First-principles data

SnGe3C6 [I-4m2] | GFN1-xTB (tight binding) | V/N: 11.2 Å^3/atom
Hg1 Pb1 Te2 [P4/mmm] | r2SCAN | V/N: 31.5 Å^3/atom
Rh1 Ti2 [I4/mmm], uniaxial strain ε = +1.5% along [001] | r2SCAN | V/N: 15.3 Å^3/atom
Al2 Lu1 Pd5 [I4/mmm] | r2SCAN | V/N: 15.4 Å^3/atom
Ga5AsSb4 [I-4], +1.5% biaxial strain in the (110) plane | r2SCAN | V/N: 28.1 Å^3/atom
Ag2 O2 Pd1 [Immm] | LDA | V/N: 12.8 Å^3/atom [measured: volume = 13.56 Å³/atom (diffraction)]
Sn1 Ti3 [Cmcm], -3% (001) biaxial strain | PET-MAD-S 1.6 (machine-learned potential) | V/N: 17.2 Å^3/atom
Cr1 Mn2 Rh12 W1 [I4/mmm] | PET-OMat-S (machine-learned potential) | V/N: 13.9 Å^3/atom